Simulation summary

ordered MgSn0.5Ge0.5As2 in I-4 / DFT (r2SCAN) / longitudinal speed of sound in a polycrystal 4.659 km/s / transverse speed of sound in a polycrystal 2.519 km/s / elastic Debye temperature 282.1 K
ordered Ga0.5Al0.5BN2 in Cm / DFT-PBEsol / longitudinal speed of sound in a polycrystal 10.44 km/s / transverse speed of sound in a polycrystal 6.096 km/s / elastic Debye temperature 995.2 K
cesium potassium indium iodide CsK2In2I5 in C2/m / DFT-PBEsol / longitudinal speed of sound in a polycrystal 2.280 km/s / transverse speed of sound in a polycrystal 1.182 km/s / elastic Debye temperature 111.6 K
niobium molybdenum silicide NbMoSi in Fmmm / DFT-PBEsol / longitudinal speed of sound in a polycrystal 6.870 km/s / transverse speed of sound in a polycrystal 3.736 km/s / elastic Debye temperature 502.6 K
intermetallic PtRh2 in Cmcm / DFT-PBEsol / longitudinal speed of sound in a polycrystal 5.188 km/s / transverse speed of sound in a polycrystal 2.526 km/s / elastic Debye temperature 350.0 K
titanium niobium boride Ti3NbB4 in Cm / DFT-PBEsol / longitudinal speed of sound in a polycrystal 9.568 km/s / transverse speed of sound in a polycrystal 6.064 km/s / elastic Debye temperature 904.1 K
Cd4Zn2SeS3Te2 in C2 / DFT-PBEsol / longitudinal speed of sound in a polycrystal 3.890 km/s / transverse speed of sound in a polycrystal 1.882 km/s / elastic Debye temperature 212.1 K
intermetallic Mo5Pt in Cmmm / DFT-PBEsol / longitudinal speed of sound in a polycrystal 5.612 km/s / transverse speed of sound in a polycrystal 2.528 km/s / elastic Debye temperature 341.9 K
Zr6InZn in Pm-3 / SevenNet-l3i5 (machine-learned potential) / longitudinal speed of sound in a polycrystal 4.054 km/s / transverse speed of sound in a polycrystal 1.857 km/s / elastic Debye temperature 222.8 K
Ag3AsSe4 in P-43m / PET-OMAD-S (machine-learned potential) / longitudinal speed of sound in a polycrystal 3.421 km/s / transverse speed of sound in a polycrystal 1.348 km/s / elastic Debye temperature 155.0 K
ordered PdAl0.5Ga0.5Te4 in P-1 / DFT-PBEsol / longitudinal speed of sound in a polycrystal 3.597 km/s / transverse speed of sound in a polycrystal 1.819 km/s / elastic Debye temperature 207.9 K
Mg6SO3Se2 in P1 / DFT-PBEsol / longitudinal speed of sound in a polycrystal 5.179 km/s / transverse speed of sound in a polycrystal 2.320 km/s / elastic Debye temperature 301.9 K
barium iridium nickel oxide Ba2IrNiO6 in Fm-3m / MACE-MPA-0 (machine-learned potential) / longitudinal speed of sound in a polycrystal 5.164 km/s / transverse speed of sound in a polycrystal 2.815 km/s / elastic Debye temperature 391.4 K
ordered Al0.5In0.5NbO4 in Cm / DFT-PBEsol / longitudinal speed of sound in a polycrystal 7.103 km/s / transverse speed of sound in a polycrystal 3.355 km/s / elastic Debye temperature 477.9 K
intermetallic NbAgNi4 in F-43m / PET-OMat-S (machine-learned potential) / longitudinal speed of sound in a polycrystal 5.700 km/s / transverse speed of sound in a polycrystal 3.079 km/s / elastic Debye temperature 437.8 K
zinc-blende BP / DFT (r2SCAN) / longitudinal speed of sound in a polycrystal 11.64 km/s / transverse speed of sound in a polycrystal 7.670 km/s / elastic Debye temperature 1103 K; vs measured: Debye temperature 985 K
ordered Ga0.25Al0.75As0.5P0.25Sb0.25 in Cm / GFN1-xTB (tight binding) / longitudinal speed of sound in a polycrystal 4.816 km/s / transverse speed of sound in a polycrystal 2.543 km/s / elastic Debye temperature 298.0 K
intermetallic TiPtCu4 in F-43m / PET-OMat-S (machine-learned potential) / longitudinal speed of sound in a polycrystal 4.771 km/s / transverse speed of sound in a polycrystal 2.410 km/s / elastic Debye temperature 342.3 K
L21 TiNi2Ga / PET-OMAD-S (machine-learned potential) / longitudinal speed of sound in a polycrystal 5.454 km/s / transverse speed of sound in a polycrystal 2.515 km/s / elastic Debye temperature 365.7 K
Al6N2P2SbAs in P1 / DFT-PBEsol (remark: doubtful: it relaxed to a cell whose proportions differ from the given one's by over 8%) / longitudinal speed of sound in a polycrystal 6.720 km/s / transverse speed of sound in a polycrystal 3.684 km/s / elastic Debye temperature 468.9 K
Y4Cu2LiAgC2 in I4/mmm / hybrid DFT (HSE06) / longitudinal speed of sound in a polycrystal 5.030 km/s / transverse speed of sound in a polycrystal 2.696 km/s / elastic Debye temperature 335.0 K
intermetallic NbTa2W3 in P2/m / DFT-PBEsol / longitudinal speed of sound in a polycrystal 4.664 km/s / transverse speed of sound in a polycrystal 2.199 km/s / elastic Debye temperature 289.6 K
zirconium vanadium chromium germanide Zr4VCr3Ge4 in C2/m / DFT-PBEsol (remark: doubtful) / longitudinal speed of sound in a polycrystal 5.859 km/s / transverse speed of sound in a polycrystal 3.338 km/s / elastic Debye temperature 437.8 K
BeZnGe2As4 in I-4 / DFT-PBEsol / longitudinal speed of sound in a polycrystal 5.088 km/s / transverse speed of sound in a polycrystal 2.994 km/s / elastic Debye temperature 358.5 K
intermetallic V6Mo3Al2Zn in Immm / DFT-PBEsol / longitudinal speed of sound in a polycrystal 6.037 km/s / transverse speed of sound in a polycrystal 2.587 km/s / elastic Debye temperature 362.8 K
intermetallic RhCdIn in Imma / DFT-PBEsol / longitudinal speed of sound in a polycrystal 4.433 km/s / transverse speed of sound in a polycrystal 2.366 km/s / elastic Debye temperature 287.5 K
Co3Pt in Pm-3m / EAM (force field) / longitudinal speed of sound in a polycrystal 4.522 km/s / transverse speed of sound in a polycrystal 2.049 km/s / elastic Debye temperature 301.6 K
Na3LiSr2Se4 in Cm / hybrid DFT (HSE06) / longitudinal speed of sound in a polycrystal 4.024 km/s / transverse speed of sound in a polycrystal 2.333 km/s / elastic Debye temperature 257.3 K
NaCl-type SnAs / PET-OMAD-S (machine-learned potential) / longitudinal speed of sound in a polycrystal 3.962 km/s / transverse speed of sound in a polycrystal 2.062 km/s / elastic Debye temperature 240.6 K; vs measured: Debye temperature 235 K (calorimetric)
ordered TiMo0.5W0.5Ge2Si2 in C222 / DFT-PBEsol / longitudinal speed of sound in a polycrystal 6.435 km/s / transverse speed of sound in a polycrystal 3.804 km/s / elastic Debye temperature 516.6 K
half-Heusler LaPtBi / PET-OMAD-S (machine-learned potential) / longitudinal speed of sound in a polycrystal 3.239 km/s / transverse speed of sound in a polycrystal 1.649 km/s / elastic Debye temperature 183.1 K
intermetallic Ti2NbPd in Fm-3m / SevenNet-0 (machine-learned potential) / longitudinal speed of sound in a polycrystal 4.597 km/s / transverse speed of sound in a polycrystal 0.910 km/s / elastic Debye temperature 121.7 K